Calculated properties

Formula & Space group & Case & Theory & Remark & Result & measured \\
\hline
boron subarsenide (B$_{6}$As) & - & - & r2SCAN & - & computed VBM–CBM gap 2.88 eV & band gap 3.47 eV \\
CsPd4Bi5 & P-6m2 & - & r²SCAN+rVV10 & - & total magnetic moment per atom 0.00 μB per atom & - \\
Be$_{3}$AuSc$_{3}$Si$_{2}$ & P$\bar{6}$2m & - & r2SCAN & - & total magnetic moment per atom 0.00 μB per atom & - \\
CaSrI$_{2}$F$_{2}$ & P4mm & - & r²SCAN+rVV10 & - & V/N 25.2 Å³ per atom & - \\
MgHf & P4/nmm & - & r2SCAN & - & density 7.49 g/cm3; decomposition energy ΔE$_{d}$ (compound minus competing phases) -7 meV per atom; cohesive energy of the solid 4.04 eV per atom; N(E$_{F}$) 0.38 per eV per atom & - \\
NaSnBiAs2 & R3m & - & r²SCAN+rVV10 & - & total magnetic moment per atom 0.00 μB per atom & - \\
AlLiK$_{2}$Cl$_{6}$ & Fm$\bar{3}$m & - & r²SCAN+rVV10 & - & V/N 22.6 Å³ per atom & - \\
BaHg & Pm-3m & - & PBE & - & V/N 37.2 Å³ per atom & - \\
sodium disilicate & Cc & - & r²SCAN+rVV10 & - & formation energy per atom -2.75 eV per atom & Na2Si2O5 (SOL-A): formation enthalpy -590.36 kcal/mol (298 K) \\
ThLa$_{2}$O$_{4}$Te & P4/mmm & temperature: 300 & r2SCAN & - & phonon mean free path at which the normalized cumulative κ$_{L}$ reaches 0.5 (BTE with r2SCAN, T = 300 K) 25.0 nm & - \\
InAuMg & F$\bar{4}$3m & pH: 7 & a Pourbaix diagram (r²SCAN, with tabulated energies of ions and oxides) & - & energy above the Pourbaix hull at pH = 7 and E = 1.23 V 3.23 eV per atom; mole fraction of constituent elements other than O and H leached or evolved as gas at 1.23 V, pH 7 33 %; volume ratio of oxygen-containing solid products to the parent phase at pH 7 and 1.23 V 0.9 & - \\
HgHf$_{3}$N & Pm$\bar{3}$m & - & r2SCAN & - & formation energy per atom -0.80 eV per atom & - \\
RhCaH$_{3}$ & P6$_{3}$/mmc & - & r2SCAN & - & V/N 10.1 Å³ per atom & - \\
Rh$_{7}$Sc$_{5}$Pr$_{4}$O$_{24}$ & P2$_{1}$ & - & HSE06 & 4f levels left out & computed smallest direct band-gap energy E$_{g}$,dir 2.70 eV & - \\
ZnTi$_{3}$C & Pm$\bar{3}$m & - & PBEsol & - & formation energy per atom -0.53 eV per atom & - \\
AgTlTe & F$\bar{4}$3m & - & r2SCAN & - & density 8.33 g/cm3; decomposition energy ΔE$_{d}$ (compound minus competing phases) 81 meV per atom; cohesive energy of the solid 2.59 eV per atom & - \\
ZnLi$_{2}$Se$_{2}$ & P2/m & - & r2SCAN & - & V/N 19.1 Å³ per atom & - \\
cadmium silicon phosphide & I$\bar{4}$2d & - & r²SCAN+rVV10 with independent particles and HSE06's gap, at long wavelengths & - & IPA birefringence Δn(0) in the static limit 0.044; static refractive index in the independent-particle approximation 3.03 & size of the birefringence 0.05 (chalcopyrite, at 1000 nm), refractive index 3.414 (at 632.8 nm, in the basal plane, 300 K) \\
CrP2 & Pnnm & no spin & r2SCAN & - & density 4.53 g/cm3; cohesive energy of the solid 3.55 eV per atom; N(E$_{F}$) 0.854 per eV per atom & - \\
Mg$_{2}$SbI & P$\bar{3}$m1 & - & r²SCAN+rVV10 & - & total magnetic moment per atom 0.00 μB per atom & - \\
fcc yttrium dihydride & - & - & r2SCAN & - & frequency of the lowest-lying optic mode at the zone centre 924 cm-1; maximum zone-center phonon frequency without the nonanalytic correction 1131 cm-1 & - \\
monoclinic barium bismuthate & C2/m & - & r²SCAN+rVV10 & - & V/N 16.4 Å³ per atom & volume 16.42 Å³/atom (diffraction) \\
FeP4 & C2/c & - & r2SCAN & - & static dielectric constant ε$_{0}$ 19.4 & - \\
NaPdSb & F-43m & - & r²SCAN, from the optical spectrum & - & plasma frequency ω$_{p}$ of the free electrons 6.30 eV & - \\
SnSb2Te4 & R-3m & - & the Wannier-Mott model (on r²SCAN's masses and permittivity) & - & Wannier-Mott exciton radius 178.5 angstrom; Wannier-Mott exciton binding energy 0.001 eV & - \\
Ca$_{4}$KAs$_{3}$ & P4/mmm & - & r2SCAN & - & high-frequency dielectric constant ε$_{∞}$ 5.82 & - \\
PtMoSi & Pnma & - & r²SCAN, from the optical spectrum & - & plasma frequency ω$_{p}$ of the free electrons 2.79 eV & - \\
Sn$_{2}$K$_{2}$O$_{3}$ & I2$_{1}$3 & - & PBEsol, Reuss's bound at 300 K & - & bulk modulus in the Reuss approximation at 300 K calculated with the PBEsol functional 21.5 GPa & - \\
Nb$_{6}$Zr$_{3}$Ge$_{2}$C$_{7}$ & R$\bar{3}$m & - & PBEsol & - & mean linear thermal expansion coefficient at 300 K (full QHA, PBEsol) 6.4 10⁻⁶/K; magnitude ratio of negative to positive mode contributions to the CTE at 300 K (PBEsol) 0.0 % & - \\
CsYZnTe3 & Cmcm & - & r²SCAN+rVV10 & - & largest principal effective mass of holes 2.41 m0; splitting between the top two valence bands at the VBM 0.19 eV; smallest splitting between the lowest and next conduction bands near the conduction band minimum 0.21 eV; smallest separation ΔE$_{min}$ to the next band for near-edge hole states 0.13 eV & - \\
elpasolite AlKCs$_{2}$F$_{6}$ & - & - & HSE06 & - & computed VBM–CBM gap 9.20 eV & - \\
AuLi$_{3}$Se$_{2}$ & Ibam & - & HSE06 & - & total magnetic moment per atom 0.00 μB per atom & - \\